First-principles data

When the (010) surface of Hg2ZnS3 (Cmc21) (3.5 Å film) is calculated with GGA-PBEsol, the conduction band minimum below the vacuum level is 4.16 eV.

When a neutral niobium-on-ruthenium antisite in NbRuPt2 (P4/mmm) (relative to the pure elements, supercell of 32 atoms) is calculated with GGA-PBEsol, the energy of formation is -0.03 eV.

We ran r2SCAN meta-GGA on LaNiPt3Ga6 (P-6m2) (remark: doubtful) and found that its enthalpy of mixing ΔH_mix from the P-6m2 end members LaPt4Ga6 and LaNi4Ga6 is -3.604 meV/atom.

When B2 VRu (Pm-3m) is calculated with AM05, the average DOS within approximately ±0.4 eV of the Fermi level is 1.695 states/eV per atom.

We ran HSE06 hybrid DFT on substitutional lead on the gallium site (next to 6 Ga, 1 Pd and 7 Ru) in Ru5PdGa6 (C2/m) (sublattice concentration 1/12) and found that its energy of substitution is 2.18 eV.

We ran PET-OMAD-S (machine-learned potential) on a ZrTaCSn(11-20) slab (P-3m1) (8.2 Å thick layer) and found that its surface energy γ is 2.15 J m-2.

When Y3Au2Ga (P4/mmm) is calculated with PET-OMat-S (machine-learned potential), the minimum optical phonon frequency ω_min at the Γ point (imaginary modes negative) is 45.96 cm-1.

We ran HISS on a LaPtGe2(001) slab (Cmcm) (4.4 Å thick layer) and found that its average DOS within approximately ±0.2 eV of the Fermi level is 0.587 states/eV per atom.

When substitutional indium on the gold site in Y2Rh3Au (R-3m) (sublattice concentration 1/4) is calculated with GGA-PBEsol, the energy of substitution is 0.16 eV.

Experiment gives VMn2Ga (Fm-3m) a saturation moment per atom of 0.45 μB (polycrystal, 5 K, SQUID VSM magnetisation). When VMn2Ga (Fm-3m) is calculated with GGA-PBEsol (remark: doubtful), the magnetization M is 0.48 Bohr magnetons per atom.

We ran SevenNet-0 (machine-learned potential) on Sr2PtZn (P21/m) and found that its formation energy per atom is -0.61 eV atom⁻¹.

When Fe4Si7Ge (Imm2) is calculated with r2SCAN meta-GGA, the cell volume per atom is 14.7 A^3/atom.

We ran HSE06 hybrid DFT on a PbFe2SnO6(010) slab (Pmn21) (11.0 Å thick layer) (remark: not the ground state; doubtful) and found that its calculated band-gap energy is 1.98 eV.

We ran r2SCAN meta-GGA on a MgCu2In2S5(010) slab (Cm) (7.9 Å thick layer) and found that its calculated band-gap energy is 0.92 eV.

When a (110) surface slab of Fr2Se (roughly 15 angstroms thick) is calculated with GGA-PBEsol, the calculated Eg^dir is 1.267 eV.

We ran HSE06 hybrid DFT on substitutional tin on the tungsten site in WGe2 (I4/mmm) (sublattice concentration 1/9) and found that its energy of substitution is 4.26 eV.